Computed values

Task: estimate the mBJ result for GeSi2O6 (C222).
Answer: calculated band-gap energy 7.05 eV

Q: What does rev-vdW-DF2 give for monoclinic ordered Ge$_{0.5}$Sn$_{0.5}$S$_{0.75}$Se$_{0.25}$ (Pm) (remark: doubtful: the gap is so narrow that the bands may be crossed or inverted)?
A: The calculated band-gap energy is 0.10 eV.

Task: estimate the HSE06@PBE result for cubic spinel cadmium indate (-3% biaxial strain in (110), no Poisson relaxation).
Answer: calculated band-gap energy 2.52 eV

Q: What does GGA-PBE give for Ba3TaTi2O9 (P4/mmm) (-1% uniaxial strain along [110])?
A: The calculated band-gap energy is 0.00 eV.

Task: estimate the GFN1-xTB (tight binding) result for brookite titanium dioxide (Pbca).
Answer: calculated band-gap energy 2.06 eV
When it is measured, the band gap is 3.2 eV (brookite, direct).

Q: What does GGA-PBEsol give for trigonal AlSc$_{2}$N$_{3}$ (P$\bar{3}$m1) (+1.6% strain applied along the [0001] axis)?
A: The calculated band-gap energy is 0.34 eV.

Q: What does TPSS give for defect stannite ZnIn2Se4 (I-42m)?
A: The calculated band-gap energy is 1.05 eV.
Experimentally, ZnIn2Se4 (I-42m) has a band gap of 1.82 eV (film, 293 K, optical absorption).

Task: estimate the LAK result for orthorhombic VWO$_{4}$ (Cmmm).
Answer: calculated band-gap energy 0.00 eV

Q: What does mBJ give for wurtzite indium arsenide (P6$_{3}$mc) (+2% strain applied along the [1$\bar{1}$00] axis)?
A: The calculated band-gap energy is 0.28 eV.
Measurements on InAs (wurtzite, P63mc) find a band gap of 0.44 eV (nanostructure, 300 K, polarized photocurrent spectroscopy).

Q: What does GLLB-SC give for SnF2 (P41212) (+1.6% uniaxial strain along [100])?
A: The calculated band-gap energy is 5.34 eV.

Task: estimate the PBE+D2 result for cubic LiPd$_{2}$Mn (Fm$\bar{3}$m).
Answer: calculated band-gap energy 0.00 eV

Q: What does DFT-LDA give for an ultrathin sheet of potassium iodide (KI)?
A: The calculated band-gap energy is 4.10 eV.

Task: estimate the HSE06@PBE result for trigonal Zn$_{6}$SeTe$_{5}$ (P3m1) (+2% uniaxial deformation along [1$\bar{1}$00], cell otherwise fixed).
Answer: calculated band-gap energy 1.46 eV

Task: estimate the LAK result for TaSbO5 (I4mm) (at 12 GPa).
Answer: calculated band-gap energy 2.21 eV

Task: estimate the GGA-PBE result for monoclinic ordered InP$_{0.5}$Sb$_{0.5}$ (Cm) (under biaxial strain of -1.5% in the (001) plane).
Answer: calculated band-gap energy 0.00 eV

Q: What does GGA-PBE give for an ultrathin sheet of platinum disulfide (PtS$_{2}$) (in-plane strain: +2.4%, biaxial)?
A: The calculated band-gap energy is 1.61 eV.